First-principles data

Ca₂VAsO₇ [Cm], uniaxially strained by -0.5% along [100] by DFT-r2SCAN → lowest ω_opt(Γ) (< 0 if imaginary) 109.4 cm⁻¹, one-third of the trace of the high-frequency dielectric tensor 3.163, directionally averaged long-wavelength refractive index 1.778
RuIrGeSi [Cmmm] by DFT (LDA) → density of electronic states g(E) within roughly 0.2 eV on either side of the Fermi level 0.477 states/eV per atom
KLaO₂ [P6₃/mmc] by DFT-r2SCAN (remark: doubtful) → hole conductivity effective mass (directional harmonic mean) 1.823 m₀
ZrTaNb₂ [Fm3̄m] by MACE-MPA-0 (machine-learned potential) → formation energy 0.1 eV/atom
Sr₄CaO₅ [I4/m] by HSEsol+SOC → atomic volume 16 Å³ per atom
RbScTe₂ [R3̄m] by DFT-PBEsol → atomic volume 33 Å³ per atom
Sc₂ZrN₃ [Immm], uniaxially strained by -1% along [010] by DFT-HSE06 → lowest ω_opt(Γ) (< 0 if imaginary) 218.6 cm⁻¹
HfPb₂ [P4/nmm] by DFT (LDA) → calculated energy band gap 0.0 eV
NiZn₂Si [I4̄m2], cell parameters taken from NiCu₂Si by PET-OMat-S (machine-learned potential) (remark: without LO-TO splitting) → highest optical phonon frequency at Γ 318 cm⁻¹
NaNCO [Cmcm] by r2SCAN+D3(BJ) → atomic volume 14 Å³ per atom
Sr₆SiGeO₂ [Imm2], pressurized to 1.5 GPa by PET-OMAD-S (machine-learned potential) → atomic volume 24 Å³ per atom
Lu₂Ni₂GeSi [P6̄m2], cell parameters taken from La₂Ni₂GeSi by DFT-PBEsol → c-axis resistivity scaling figure of merit (ρ0λ) 20.73 10⁻¹⁶ Ω m²
Cu₅AuAs₂ [I4/mmm] by r2SCAN0 (remark: doubtful: it includes the strain energy of another functional's geometry) → ΔE_mix vs. Pm3̄m Cu₃As and Pm3̄m Au₃As -7.847 meV per atom
BaAs₃ [P2₁/c] by DFT-r2SCAN → formation energy -0.8 eV/atom
Ba₂Zn₄Bi₃P [C222], (001)-plane biaxial strain: +3% by r2SCAN+SOC → half-trace of the in-plane stress tensor (compression negative) 2.194 GPa
ZnAl₂SnO₆ [R3] by BLYP → calculated minimum direct band gap 2.440 eV
MgHg₇SSe₇ [P3m1] by DFT-r2SCAN (remark: without LO-TO splitting) → highest optical phonon frequency at Γ 289 cm⁻¹
Li₂CuVS₃Se [Cm] by HSEsol → atomic volume 24 Å³ per atom
SrPbTi₂O₆ [Pmm2] by DFT-r2SCAN (remark: doubtful) → electron effective mass 0.73 m₀
Mg₂Zn₃Te₅ [I4̄m2], under uniaxial strain of +1.5% in the [110] direction, other dimensions fixed by HSE12s → calculated minimum direct band gap 2.449 eV
Bi₂P₂Te₄IBr₃ [Cm] by r2SCAN+rVV10 (remark: doubtful: it includes the strain energy of another functional's geometry) → formation energy -0.4 eV/atom
KTe [Pbam] by SevenNet-l3i5 (machine-learned potential) → atomic volume 38 Å³ per atom; vs experimental value: KTe (P63/mmc): volume = 42.70 Å³/atom (diffraction)
ZrNbZn [I4mm] by N12 → bulk modulus B0 125 GPa
Pt9CdIn2 [P-3m1] by DFT-PBEsol → density of electronic states g(E) within roughly 0.4 eV on either side of the Fermi level 0.737 states/eV per atom, shear modulus (VRH average) 71.44 GPa, isotropic Young's modulus in the Voigt–Reuss–Hill (VRH) scheme 194.0 GPa, maximum phonon frequency at Γ (simulation cell) 189.3 cm⁻¹, ΔE_mix vs. Pm3̄m Pt₃In and Pm3̄m Pt₃Cd 0.324 meV per atom, ν_VRH 0.358